PbO, 2D sheet / DFT (PBE) / electron affinity (EA) 2.1 eV
Na<sub>2</sub>TaNbO<sub>6</sub> (P4/m, No. 83) / DFT (r2SCAN) / computed min. direct gap 2.597 eV
CsKMnF<sub>6</sub> (Cmcm, No. 63) / PBE+U / largest local magnetic moment (spin contribution) 2.970 μ_B
CaScBiTe<sub>2</sub>Se<sub>2</sub> (P2/m, No. 10), constrained to the CaYScTe<sub>2</sub>Se<sub>2</sub> lattice / hybrid DFT (HSE06) / computed min. direct gap 1.477 eV
ordered Ge<sub>0.5</sub>Sn<sub>2.5</sub>N<sub>4</sub> (Pm, No. 6) / rev-vdW-DF2 / computed energy gap 0.4 eV
tetragonal LiH<sub>2</sub>N / DFT (r2SCAN) / orientationally averaged effective hole mass (harmonic average) 3.950 m_0
Li<sub>3</sub>Bi (P6<sub>3</sub>/mmc, No. 194), +0.8% uniaxial deformation along [11-20] / HSE06@PBE / computed energy gap 0.8 eV; vs measured: unstrained Li3Bi (Fm-3m): band gap = 0.7 eV (thermal gap)
6H-BaTiO<sub>3</sub> / DFT (PBEsol) / lattice constant a 5.689 Å / c-axis length 13.88 Å / density ρ 5.970 g/cm3 / mean NN distance 2.128 Å / shortest Ti–X distance (X any atom) 1.942 Å; vs measured: a = 5.74, c = 14.05 Å (hexagonal), density = 5.806 g/cm³ (hexagonal)
Ta<sub>4</sub>CN<sub>3</sub> (Pm-3m, No. 221) / SCAN / heat of formation -0.8 eV atom⁻¹
Hg₄TeSeS₂ (Cm) / DFT (PBEsol) / heat of formation -0.1 eV atom⁻¹
orthorhombic GeS (Pnma, No. 62) / optB88-vdW / B<sub>0</sub> 31 GPa; vs measured: bulk modulus = 40.7 GPa (alpha-SnS type)
BaCaMn<sub>2</sub>Bi<sub>4</sub> (P4mm, No. 99) / DFT (PBE) (remark: not the ground state) / degree of spin polarisation around E<sub>F</sub> -13.96 % / largest local magnetic moment (spin contribution) 3.817 μ_B
Na<sub>2</sub>AgAl<sub>3</sub>O<sub>6</sub> (C2/c, No. 15) / DFT (PBEsol) (remark: doubtful) / orientationally averaged effective hole mass (harmonic average) 1.689 m_0
Sr<sub>2</sub>H<sub>3</sub>I (P-3m1, No. 164), +1% uniaxial deformation along [1-100] / DFT (PBE) / static ε<sub>r</sub> 13
ZrPt<sub>3</sub>Si<sub>2</sub>Ge<sub>2</sub> (Pm, No. 6) / DFT (r2SCAN) / volume per atom 17 Å3/atom
zinc-blende GaN (F-43m) / HSE06@PBE / computed energy gap 3.0 eV; vs measured: band gap = 3.28 eV (zinc blende, direct)
PbCdSSe (Pmm2) / DFT (PBEsol) (remark: doubtful) / orientationally averaged effective hole mass (harmonic average) 0.701 m_0
cubic double perovskite barium iron molybdate / PBE+U / magnetic moment 0.4 μB per atom; vs measured: saturation moment per atom = 0.3 μB (double perovskite, polycrystal, high-field value, low temperature, SQUID magnetometry)
Sn<sub>2</sub>GeSiO<sub>8</sub> (R3m, No. 160) / LAK (remark: doubtful) / orientationally averaged effective hole mass (harmonic average) 2.834 m_0
rutile (TiO<sub>2</sub>), shear strain of +4.5% between the [100] and [001] directions / DFT (LDA) / strain-induced change in total energy 7.919 meV/atom / τ<sub>shear</sub> 5.571 GPa
AlB3N4 (Imm2), at 6 GPa / r2SCAN+D3(BJ) / lattice constant a 2.606 Å / b 24.58 Å / c-axis length 4.464 Å / density ρ 2.681 g/cm3 / mean NN distance 1.489 Å / smallest first-neighbour distance of boron 1.391 Å
TiMoCo4 (R-3m) / DFT (PBEsol) / volume per atom 12 Å3/atom
MnPdNi6 (P4/mmm) / DFT (r2SCAN) / heat of formation -0.1 eV atom⁻¹
Pb<sub>2</sub>NbZrO<sub>6</sub> (Fm-3m, No. 225) / DFT (PBE) / heat of formation -2.2 eV atom⁻¹
rhombohedral BiFeO<sub>3</sub>, uniaxial strain ∥ [0001]: +2%, transverse dimensions constant / PBE+U / largest local magnetic moment (spin contribution) 4.131 μ_B; vs measured: unstrained BiFeO3 (perovskite, R3c): ordered moment = 3.7 μB (for Fe, neutron diffraction)
open-framework Si (Si24), -2.4% uniaxial deformation along [010] / vdW-DF-C09 / conduction-band effective mass 0.31 m_0; vs measured: unstrained Si (Fd-3m): electron mass = 0.26 mₑ (a conductivity mass)
MnMg (Pm-3m, No. 221) / r2SCAN+rVV10 (remark: not the ground state; doubtful) / density of electronic states g(E) within roughly 0.2 eV on either side of the Fermi level 0.610 states/eV per atom / Fermi velocity averaged over the Fermi surface 5.935 10⁵ m/s / degree of spin polarisation around E<sub>F</sub> -51.10 %
B2 W<sub>0.5</sub>Mo<sub>0.5</sub> / AM05 (remark: doubtful) / Fermi velocity averaged over the Fermi surface 5.917 10⁵ m/s
MoTe<sub>2</sub>, 2D sheet, uniaxial strain of -0.8% in the sheet plane, transverse to the shortest primitive vector / CHGNet 0.3.0+D3(BJ) (machine-learned potential) / strain-induced change in total energy 0.401 meV/atom / uniaxial membrane stress (negative in compression) -0.461 N/m
TiGeO<sub>4</sub> (Cmmm, No. 65), (001) plane strained biaxially by -0.8% / B3LYP / computed energy gap 3.1 eV
Nb₃Mn₃YGe₆ (P6mm) / vdW-DF-C09 / magnetic moment 0.4 μB per atom
Zn3Ge2 (P4/mbm) / DFT (PBE) / density of electronic states g(E) within roughly 0.2 eV on either side of the Fermi level 0.365 states/eV per atom